crystal	symmetry	case	method	remark	calculated VBM–CBM gap [eV]	measured
In2GaP2Sb(11-20) slab	P3m1	6.4 Å thick film	r²SCAN	-	0.72	-
Hf3Mo2WC3N3	P31m	-	revPBE	-	0.00	-
orthorhombic dicalcium germanide(010) slab	-	9.6 Å thick film	r²SCAN	-	0.32	-
3R-WS2	R3m	sheet, 3 layers	LDA	-	1.07	WS2 (R3m): optical gap = 2.0 eV (nanostructure, 1 layer, 295 K, photoluminescence)
Hg2Zn8SeS5Te4	R3m	-	PBE+D3	-	0.00	-
CoAgAl2(110) slab	P4/mmm	8.1 Å thick film	PBEsol	-	0.00	-
HfPtS4	P2/m	-	HSE06@PBE	-	1.31	-
ordered Ta0.5Nb0.5C	C2/m	-	PBEsol	-	0.00	-
GaAsP2Se6	R3	-	HSE06@PBE	-	1.06	-
ZrTiP2Cl2	Pm	nanosheet, 1L	HSE06	-	2.46	-
VWN2(100) slab	Imm2	5.6 Å thick film	vdW-DF-C09	-	0.00	-
strontium nickel tungstate	I4/m	-	r2SCAN+rVV10	not the ground state	2.28	band gap = 3.3 eV (powder, UV-vis diffuse reflectance)
KMgAs	P4/nmm	(100) surface, 9.2 Å film	HSE06@PBE	-	1.51	-
half-Heusler YAuPb(110) slab	-	4.8 Å thick film	r²SCAN	-	0.42	-
lithium hydroxide	P4/nmm	nanosheet, 5-layer stack	HSE06@PBE	-	5.50	-
ordered NbAs0.5P0.5(010) slab	Imm2	3.4 Å thick film	PBEsol	doubtful: the gap is so narrow that the bands may be crossed or inverted	0.06	-
SnSi2Ge3(010) slab	Imm2	slab thickness 12.1 Å, H-passivated	HSE06@PBE	-	1.17	-
RbSmTe2(11-20) slab	R-3m	4.6 Å thick film	PBEsol	-	0.00	-
Cs3P2BrCl8	C2/m	-	HSE06@PBE	-	2.86	-
W3MoSe4Te3S	Pm	-	HSEsol	-	1.11	-
BaSrRh4Ge4	C2/m	-	PBEsol	-	0.00	-
zinc-blende ZnTe(110) slab	-	4.2 Å thick film	HSE06	-	3.33	bulk ZnTe (zincblende, F-43m): band gap = 2.28 eV (300 K)
Na4PdPtAs4	C2/m	-	PBE	-	0.00	-
boron nitride	P-6m2	-	HSE06@PBE	-	5.62	optical gap = 6.04 eV (deep-UV cryogenic micro-photoluminescence of the exciton)